Simulation summary

DyLuCu2O4 (space group P2/m, #10), (001)-oriented surface / r2SCAN+rVV10 (remark: 4f levels left out) / electron affinity (semilocal DFT): 2.09 eV / semilocal IP: 4.85 eV
Cr2GeSb4O13 (space group P-1, #2) / r2SCAN+U / density: 6.15 g/cm3
Cr2GeC MAX phase / DFT (r2SCAN) / bulk modulus: 95 GPa; vs measured: bulk modulus 182 GPa (MAX phase)
Sr3LaH9 (space group P4/mmm) / DFT (r2SCAN) / magnetic moment per atom: 0.00 μB/atom
BeMoN2 (space group R3m, #160), H_i / DFT (r2SCAN) / partial atomic volume of a single added H atom: 2.7 Å3 / change in total cell magnetisation on addition of one hydrogen atom: 0.96 μB
Li11Ti24N36 (space group Cmm2, #35) / DFT (r2SCAN) / computed bandgap: 0.00 eV
Ta2O5 (space group I4/mmm, #139) / DFT (r2SCAN) / atomic volume: 14.2 Å3/atom; vs measured: Ta2O5 (Pmmm): volume 12.73 Å³/atom (diffraction)
Os5Pd2 (space group R-3m, #166) / DFT (r2SCAN) / enthalpy of formation: 0.07 eV/atom
KSc2Ti2B6O2 (space group P-3m1) / DFT (r2SCAN) / surface area fraction of the dominant form on the equilibrium crystal shape: 77 % / particle elongation (Gibbs–Wulff construction): 1
Si39P2Se40S39 (space group P1, #1) / vdW-DF3-opt2 / enthalpy of formation: -0.49 eV/atom
Fe6CuAlC (space group F-43m) / DFT (r2SCAN) / density: 7.12 g/cm3 / decomposition energy (negative if stable): 151 meV atom⁻¹ / cohesive energy Ec: 4.73 eV/atom / Fermi-level density of states: 0.56 per eV per atom
Ag2ScIn2TaS8 (space group P222_1, #17) / r2SCAN+rVV10 / atomic volume: 21.8 Å3/atom
InGa3Se5 (space group P3m1, #156) / hybrid DFT (HSE06) / computed minimum vertical gap between the valence and conduction bands: 1.35 eV / computed band gap with SOC: 1.25 eV
KYHgTe3 (space group Cmcm) / r2SCAN+rVV10 / density: 5.88 g/cm3 / decomposition energy (negative if stable): 16 meV atom⁻¹ / cohesive energy Ec: 3.40 eV/atom
HfTi2Al (space group I4/mmm, #139) / DFT (r2SCAN) / density: 6.97 g/cm3 / cohesive energy Ec: 5.05 eV/atom / Fermi-level density of states: 1.071 per eV per atom
TaSb2 (space group C2/m, #12), (20-1)-oriented surface, slab: large / RPBE / DFT (RPBE) adsorption energy for O*: -0.12 eV
SrPdS2 (space group I4_1/amd, #141) / G₀W₀@r2SCAN (with r2SCAN's spin-orbit coupling added) / computed minimum direct band gap (G0W0+SOC): 2.07 eV / computed direct QP gap minus fundamental QP gap (G_0W_0, SOC included): 0.23 eV
NiPd3 (space group P-3m1, #164) / DFT (r2SCAN) / density: 11.10 g/cm3 / decomposition energy (negative if stable): 17 meV atom⁻¹ / cohesive energy Ec: 4.24 eV/atom / Fermi-level density of states: 0.81 per eV per atom
ErPt4In (space group F-43m, #216) / DFT (r2SCAN) / enthalpy of formation: -0.88 eV/atom
Sc2Hf2O7 (space group C2/m, #12) / a learned potential, on a structure that the potential relaxed and DFT didn't / volume of the MLFF-optimized structure without DFT optimization: 11.39 Å3/atom / formation energy from a machine-learning potential on its own relaxed structure without DFT relaxation: -3.859 eV/atom / energy relative to competing phases from a machine-learning potential, on a geometry optimized with the potential but not with DFT: 77 meV atom⁻¹
SrLa2Ga2O7 (space group I4/mmm, #139), (001)-oriented surface / DFT (r2SCAN) / ionisation energy: 4.69 eV
Fe5CoGe6 (space group P2/m, #10) / DFT (r2SCAN) / enthalpy of formation: 0.01 eV/atom
SrPd3Ti4O12 (space group Im-3) / hybrid DFT (HSE06) / magnetic moment per atom: 0.00 μB/atom
Ag9Au2Sb (space group C2/m, #12) / DFT (r2SCAN) / magnetic moment per atom: 0.00 μB/atom
CeB (space group Cmcm, #63) / DFT (r2SCAN) / magnetic moment per atom: 0.00 μB/atom
grossular (Ca3Al2Si3O12) / an estimate of Eu²⁺'s light (r2SCAN+U ΔSCF and a learned potential's force constants) / estimated Stokes shift of the Eu²⁺ emission: 0.32 eV / estimated Eu²⁺ emission bandwidth at 300 K: 248 meV
SnTe3 (space group C2/m, #12) / r2SCAN+rVV10 / shear modulus: 15 GPa / Young modulus: 39 GPa
Sc2Mg7Sn (space group P4/mmm) / DFT (r2SCAN) / shear modulus: 25 GPa / Young modulus: 63 GPa
SrLa2Al3O9 (space group P-3m1), neutral O vacancy / DFT (r2SCAN) / change in total supercell magnetisation on introducing a vacancy: -3.88 μB
Na5In2Ga3O10 (space group C2/m, #12) / r2SCAN+rVV10 / shear modulus: 76 GPa / Young modulus: 190 GPa
NaLiAl2Te4 (space group I-42m, #121), face: (0 0 1) / r2SCAN+rVV10 (remark: with most of the surface rearranged) / weighted surface energy γ̄ (Wulff shape): 0.35 J m⁻² / surface area fraction of the dominant form on the equilibrium crystal shape: 38 % / flatness of the equilibrium crystal shape: 1 / particle elongation (Gibbs–Wulff construction): 1.01 / sphericity Ψ of the equilibrium particle shape: 0.93 / formation energy of a 5 nm nanoparticle: -0.671 eV/atom
CuMgSi2O6 (space group P2_1/c, #14) / DFT (r2SCAN) / density: 3.75 g/cm3 / decomposition energy (negative if stable): 23 meV atom⁻¹ / cohesive energy Ec: 5.77 eV/atom